Q: What does PBE+D3(BJ) give for AlLiO2 (I4/mmm, No. 139) (at 8 GPa)?
A: The atomic volume is 9.8 Å³/atom.
In experiments on AlLiO2 (P41212) at ambient pressure, the volume is 10.43 Å³/atom (345 K, diffraction).